First-principles data

Crystal; Space group; System; Theory; Remark; E_f [eV/atom]; lab value
orthorhombic ScTaSiGe; Pmc21; -; DFT (PBEsol); -; -0.61; -
orthorhombic Ca2BiNbO6; Pmm2; -; revTPSS; doubtful: it includes the strain energy of another functional's geometry; -2.27; -
CoNiSi2; Pmm2; -; PET-OMat-S (machine-learned potential); -; -0.45; -
orthorhombic silver selenide; Cmce; -; DFT (r2SCAN); -; -0.09; Ag2Se (P212121): formation enthalpy = -9 kcal/mol (298 K)
rhombohedral Li2TaNbO6; R-3; -; DFT (LDA); -; -2.96; -
tetragonal Hg5S2SeTe2; I4mm; -; optB88-vdW; -; -0.04; -
tetragonal Mn6ZnGeC2; P4/mmm; -; DFT (LDA); -; -0.07; -
orthorhombic PtAgCuAl; Pmmm; -; TPSS; doubtful: it includes the strain energy of another functional's geometry; -0.36; -
hexagonal TiCu; P-6m2; -; SevenNet-l3i5 (machine-learned potential); -; 0.15; TiCu (P4/nmm): formation enthalpy = -22.2 kJ/mol (powder, calorimetry)
hexagonal LaRh3Si2; P6/mmm; -; DFT (r2SCAN); -; -1.08; -
NaLi5Bi2; P3m1; -; PET-OMat-S+D3(BJ) (machine-learned potential); -; -0.50; -
MgCd2ZnS4; P3m1; P3m1 order with 10% unlike pairs; DFT (PBE); doubtful: it includes the strain energy of another functional's geometry; -0.84; -
rhombohedral InGa2AlAs4; R3m; -; DFT (PBEsol); -; -0.29; -
Mg2CaHgTe4; R3m; -; DFT (PBE); -; -0.76; -
tetragonal Ba2BiNbO6; P4/mmm; -; DFT (PBE); -; -2.33; -
zinc blende boron phosphide; F-43m; -; PBE+D3(BJ); -; -0.51; formation enthalpy = -115 kJ/mol (give or take 0.024, from β-rhombohedral boron and white phosphorus, at 298 K, by fluorine combustion calorimetry)